Benchmark for spinel CoCr2O4 (Fd-3m)

Band gap: calculated: rSCAN 1.54 eV; PBE 0.66 eV; revPBE 0.81 eV; PBEsol 0.25 eV; HSE06 3.85 eV; GW (G0W0@r²SCAN) 2.69 eV; vdW-DF3-opt2 0.34 eV; r²SCAN0 5.32 eV; PBE0 4.68 eV; r²SCAN+D4 1.66 eV; LDA 0.00 eV; r²SCAN 1.67 eV; HSEsol 3.58 eV; B3LYP 3.99 eV | lab: 2.5 eV (single crystal, 10 K, optical conductivity onset from reflectivity)
Curie-Weiss temperature: calculated: r²SCAN -366 K | lab: -650 K (spinel); -600 K (on a bulk sample)
Volume: calculated: LDA 9.48 Å³/atom; HSEsol 10.04 Å³/atom; HSE06 10.32 Å³/atom; vdW-DF-cx 10.04 Å³/atom; RPBE 10.75 Å³/atom; PBE0 10.32 Å³/atom; rev-vdW-DF2 10.17 Å³/atom; r²SCAN+U+rVV10 10.32 Å³/atom; r²SCAN 10.27 Å³/atom; PBE 10.38 Å³/atom; optB88-vdW 10.29 Å³/atom; r²SCAN0 10.23 Å³/atom; PBEsol 9.963 Å³/atom; r²SCAN+U 10.4 Å³/atom | lab: 10.34 Å³/atom (diffraction)